Computed values

LDA predicts that cubic Ga$_{3}$Li intermetallic (Pm-3m, no. 221) (-0.8% biaxial strain in the (111) plane) (remark: doubtful) has a ⟨v$_{F}$⟩ of 12.63 10⁵ m/s.

LDA predicts that cubic LiCdAuSn intermetallic (F-43m, no. 216) (on the lattice of LiInAuSn) (remark: doubtful) has a ⟨v$_{F}$⟩ of 9.991 10⁵ m/s.

GGA-PBEsol predicts that LiIn (Pm-3m) has a ⟨v$_{F}$⟩ of 12.23 10⁵ m/s.

WC gives FeCo2Si (Fm-3m) (+1% biaxial strain in the (001) plane) a ⟨v$_{F}$⟩ of 2.566 10⁵ m/s and a max. atomic spin moment m$_{s}$ of 2.699 μB. When unstrained FeCo2Si (L2_1 full Heusler, Fm-3m) is measured, the ordered moment is 2.6 μB (for Fe, 300 K, XMCD at L2).

GGA-PBE predicts that cubic CuAu$_{3}$ intermetallic (Pm-3m, no. 221) has a ⟨v$_{F}$⟩ of 9.019 10⁵ m/s.

GGA-PBE gives cubic RuCo$_{2}$ intermetallic (Fm-3m, no. 225) (remark: doubtful) a ⟨v$_{F}$⟩ of 1.853 10⁵ m/s.

LDA+SOC gives hcp Nb (remark: doubtful) a ⟨v$_{F}$⟩ of 4.589 10⁵ m/s.

GGA-PBE predicts that orthorhombic ordered TiSe$_{0.5}$S$_{0.5}$ (Imm2, no. 44) has a ⟨v$_{F}$⟩ of 2.157 10⁵ m/s.

GGA-PBE gives tetragonal Mg$_{2}$PdZn intermetallic (P4/mmm, no. 123) (-2% uniaxial strain along [110]) (remark: doubtful) a ⟨v$_{F}$⟩ of 9.626 10⁵ m/s and a strain energy E$_{s}$ of 2.452 meV per atom.

WC predicts that L11 NiCu (R-3m) has a ⟨v$_{F}$⟩ of 3.559 10⁵ m/s and a ΔE (vs. P-6m2 phase) of -12.07 meV per atom.

GGA-PBE gives rhombohedral gadolinium scandium telluride GdScTe$_{2}$ (R-3m, no. 166) (-0.8% uniaxial strain along [1-100]) a ⟨v$_{F}$⟩ of 3.042 10⁵ m/s and a max. atomic spin moment m$_{s}$ of 6.845 μB.

r²SCAN gives SnBiBr (P3m1) a ⟨v$_{F}$⟩ of 3.530 10⁵ m/s.

optB88-vdW predicts that hexagonal ordered Hf$_{0.5}$Zr$_{0.5}$N (P-6m2, no. 187) (-2.25% uniaxial strain along [1-100]) (remark: doubtful) has a ⟨v$_{F}$⟩ of 4.782 10⁵ m/s.

GGA-PBEsol predicts that HfZrCSe (R3m) (+2.4% biaxial strain in the (0001) plane) (remark: doubtful) has a ⟨v$_{F}$⟩ of 4.988 10⁵ m/s.

revPBE+SOC predicts that orthorhombic ZrAl$_{2}$Sn intermetallic (Pmm2, no. 25) (+2% uniaxial strain along [100]) (remark: doubtful) has a ⟨v$_{F}$⟩ of 4.680 10⁵ m/s.

GGA-PBEsol gives orthorhombic FeCo$_{3}$ intermetallic (Cmmm, no. 65) (-1.2% biaxial strain in the (001) plane) a ⟨v$_{F}$⟩ of 3.095 10⁵ m/s, a max. atomic spin moment m$_{s}$ of 2.469 μB, a strain energy E$_{s}$ of 4.447 meV per atom and an average in-plane normal stress (+ tensile, − compressive) of -5.593 GPa.

rev-vdW-DF2 predicts that rhombohedral tantalum tungsten carbide TaWC$_{2}$ (R-3m, no. 166) (+2.4% uniaxial strain along [1-100]) has a ⟨v$_{F}$⟩ of 7.050 10⁵ m/s.

GGA-PBE predicts that tetragonal tantalum titanium nitride TaTiN$_{2}$ (P4/mmm, no. 123) has a ⟨v$_{F}$⟩ of 8.615 10⁵ m/s.

GGA-PBE gives CrB-type CaSi (Cmcm) (remark: doubtful) a ⟨v$_{F}$⟩ of 3.435 10⁵ m/s.

LDA predicts that tetragonal PtCdSeTe (P4/mmm, no. 123) (on the lattice of PtGeSeTe) (remark: doubtful) has a ⟨v$_{F}$⟩ of 8.946 10⁵ m/s.

PW91 predicts that cubic RuCoNiAl intermetallic (F-43m, no. 216) has a ⟨v$_{F}$⟩ of 1.900 10⁵ m/s and a max. atomic spin moment m$_{s}$ of 1.096 μB.

r²SCAN+rVV10 predicts that tetragonal copper tin oxide CuSnO$_{2}$ (P4mm, no. 99) has a ⟨v$_{F}$⟩ of 5.050 10⁵ m/s.

r²SCAN predicts that tetragonal In$_{2}$NSb (P-4m2, no. 115) has a ⟨v$_{F}$⟩ of 4.553 10⁵ m/s.

GGA-PBE gives CoFe2 (Fmmm) (-3% biaxial strain in the (001) plane) a ⟨v$_{F}$⟩ of 3.985 10⁵ m/s, a spin polarisation of the electronic states near the Fermi level of -34.01 %, a max. atomic spin moment m$_{s}$ of 2.518 μB, a strain energy E$_{s}$ of 26.80 meV per atom and an average in-plane normal stress (+ tensile, − compressive) of -13.20 GPa.

GGA-PBE predicts that orthorhombic Sn (Cmmm, no. 65) has a ⟨v$_{F}$⟩ of 13.07 10⁵ m/s.

WC predicts that tetragonal LuPd$_{2}$ intermetallic (I4/mmm, no. 139) (on the lattice of LuAg2) (remark: doubtful) has a ⟨v$_{F}$⟩ of 4.141 10⁵ m/s.

GGA-PBE predicts that Hg2AsCl (P3m1) (remark: doubtful) has a ⟨v$_{F}$⟩ of 3.102 10⁵ m/s.

LDA predicts that hexagonal ruthenium silicide RuSi (P6$_{3}$/mmc, no. 194) (started as NiAs type) (remark: doubtful) has a ⟨v$_{F}$⟩ of 2.402 10⁵ m/s.

r²SCAN gives ZrTiN2 (P-6m2) (started as P-6m2) (remark: doubtful) a ⟨v$_{F}$⟩ of 4.174 10⁵ m/s.

LDA predicts that body-centered cubic Cd (remark: doubtful) has a ⟨v$_{F}$⟩ of 14.12 10⁵ m/s.

GGA-PBEsol gives orthorhombic GaAlNSb (Pmm2, no. 25) a ⟨v$_{F}$⟩ of 7.487 10⁵ m/s.

GGA-PBEsol predicts that Pd3Ir (Pm-3m) (remark: doubtful) has a ⟨v$_{F}$⟩ of 3.245 10⁵ m/s.